GeSi5N8 [Pm], +1.5% biaxial strain in the (001) plane by GFN1-xTB (tight binding) => cell volume per atom 11.8 A^3/atom
beta-LuBO3 by DFT (PBEsol) => cell volume per atom 11.2 A^3/atom [lab value: volume = 11.31 Å³/atom (diffraction)]
MgBi [P-6m2], -2% biaxial strain in the (0001) plane by r2SCAN meta-GGA (remark: doubtful: it relaxed to a cell whose proportions differ from the given one's by over 8%) => cell volume per atom 27.1 A^3/atom
RuIr [P4/mmm] by DFT (PBEsol) => cell volume per atom 13.7 A^3/atom
Sr3ZrRuO7 [I4mm] by DFT (PBE) => cell volume per atom 14.4 A^3/atom
Na4AuBiS4 [C2/m], ε_[010] = -2.4%, uniaxial by DFT (PBEsol) => cell volume per atom 23.8 A^3/atom
ordered MoS1.5Se0.5 [Pmn21], (010) biaxial strain, ε = +3% by GFN1-xTB (tight binding) (remark: doubtful: it relaxed to a cell whose proportions differ from the given one's by over 8%) => cell volume per atom 19.4 A^3/atom
Mn2BiCl [P3m1], at a pressure of 1.5 GPa by DFT (PBE) => cell volume per atom 22.8 A^3/atom
In5Ga2PAs6 [R3m], -0.75% biaxial strain in the (0001) plane by DFT (PBEsol) => cell volume per atom 26.0 A^3/atom
CsO [Immm] by vdW-DF-C09 => cell volume per atom 24.1 A^3/atom [lab value: volume = 26.11 Å³/atom (diffraction)]
TeSe5 [C2] by PBE+D3(BJ) => cell volume per atom 25.5 A^3/atom
Li6Hf2O7 [C2/c] by SevenNet-0 (machine-learned potential) => cell volume per atom 10.5 A^3/atom